With r2SCAN, we obtain for Ba5Sb2OTe (space group P4/mmm) a G_H of 20.08 GPa, a Hill Young's modulus E_H of 50.46 GPa, an elastic modulus C11 of 68.28 GPa, an elastic modulus C12 of 20.29 GPa and an elastic modulus C13 of 18.29 GPa.
Calculations on C4H6N4O3Se2 (space group P-1) with r²SCAN+D3(BJ) (remark: doubtful) yield an orientationally averaged effective hole mass (harmonic average) of 5.854 mₑ.
With r2SCAN, we obtain for CaWF6 (space group Fm-3m) an enthalpy of formation of -3.05 eV atom⁻¹.
Calculations on MgPd4O8 (space group R-3m) with LDA (remark: doubtful: it includes the strain energy of another functional's geometry) yield an enthalpy of formation of -0.95 eV atom⁻¹.
With G0W0+BSE, we obtain for C7H3F2N (space group P21/m) a binding energy E_bind of the lowest momentum-direct exciton of 1.849 eV, a lowest optically allowed excitonic transition energy of 4.332 eV and a refractive index n at 589 nm with electron-hole interaction of 1.672.
With PBEsol, we obtain for Hf4CoNi3Si4 (space group Pm) an enthalpy of formation of -0.95 eV atom⁻¹.
With GW (G0W0 from r²SCAN), we obtain for ordered Ba0.75Ca0.25S (space group Pmma) a theoretical E_gap of 3.67 eV.
Calculations on Ti4O5 (space group I4/m) (-1% biaxial strain in the (100) plane) with PET-OMat-S (machine-learned potential) yield an energy relative to the unstrained structure of 1.942 meV/atom and an average in-plane stress (σ_xx + σ_yy)/2 (tensile > 0) of -2.841 GPa.
Calculations on MoPtSi (space group Cmmm) with PBEsol (remark: without LO-TO splitting) yield a highest-frequency Γ mode without LO–TO splitting of 325 cm-1.
Calculations on C6H8I2N2Ni (space group P2/c) with LDA (remark: doubtful: it includes the strain energy of another functional's geometry) yield an enthalpy of formation of -0.29 eV atom⁻¹.
With Stillinger-Weber (force field), we obtain for Zn3SSeTe (space group Imm2) (uniaxially strained by +3% along [010], zero transverse strain) an energy relative to the unstrained structure of 9.296 meV/atom and a longitudinal stress in uniaxial tension (+) or compression (−) of 3.959 GPa.
With r2SCAN, we obtain for WAg2Ni2 (space group C2/m) (-3% biaxial strain in the (001) plane) a density of states N(E) averaged over approximately E_F ± 0.2 eV of 0.424 states/eV per atom.
With r2SCAN, we obtain for Ba3CaTi4O10 (space group I4/mmm) a density of states N(E) averaged over approximately E_F ± 0.4 eV of 0.315 states/eV per atom, a spin polarisation in the vicinity of the Fermi level of 18.40 %, a G_H of 75.70 GPa, a Hill Young's modulus E_H of 190.8 GPa, an elastic modulus C11 of 303.3 GPa and an elastic modulus C12 of 97.02 GPa.
With rVV10, we obtain for SnBiAs2 (space group R3m) a volume per atom of 28.7 A^3/atom.
Calculations on SrCuTe2 (space group Cmcm) with vdW-DF-cx yield a density of states N(E) averaged over approximately E_F ± 0.2 eV of 0.153 states/eV per atom.
Experimentally, Cs2GeF6 (Fm-3m) has a volume of 20.18 Å³/atom (diffraction). With SevenNet-l3i5 (machine-learned potential), we obtain for Cs2GeF6 (space group Fm-3m) a volume per atom of 21.5 A^3/atom.